Simulation summary

Within MACE-MPA-0+D3(BJ) (machine-learned potential), an O-on-N substitution (ON) in a sheet of boron nitride (BN) (1 out of 16) is found to have a ΔE<sub>sub</sub> of -1.4 eV. Within PBE+D3(BJ), the (001) surface of CuP2 (P21/c) (10.5 Å film) is found to have a calculated electronic band gap of 0.0 eV. In the lab, bulk CuP2 (P21/c) shows a band gap of 1.51 eV (optical absorption edge at room temperature). Within LDA, As substituting for S in a sheet of GaS (under +1.2% of biaxial strain in its plane, 25% As) (remark: doubtful) is found to have a total magnetization of the cell of 0.000 Bohr magnetons and a largest local spin magnetic moment μ<sub>spin</sub> of 0.000 Bohr magnetons. NiPdGe (100) (Pmn2<sub>1</sub>) (film thickness 5.8 Å) was studied in PBEsol, where its mean nearest-neighbour distance equals 2.399 Å, its geometric slab thickness excluding atomic radii equals 4.176 Å and its shortest interatomic contact equals 2.296 Å. C38-type manganese aluminum germanide (100) (film thickness 5.8 Å) was studied in PBEsol, where its total magnetic moment per atom equals 0.8 μB per atom. Te substituting for Br in GaSBr (Pmmn) (1 in 8) was studied in HSE06@PBE (remark: doubtful), where its calculated largest spacing between adjacent energy levels near the Fermi level equals 1.083 eV. Within PW91, a (0001)-oriented slab of metallic lead (Pb) (ca. 12 Å thick, outermost lead exchanged for sodium) (remark: doubtful) is found to have a density of states within about 0.2 eV of the Fermi energy of 0.573 states/eV per atom. A two-dimensional (2D) nanosheet of WSeTe (P6<sub>3</sub>mc) (3L) was studied in LDA (remark: doubtful), where its electron affinity χ equals 3.5 eV.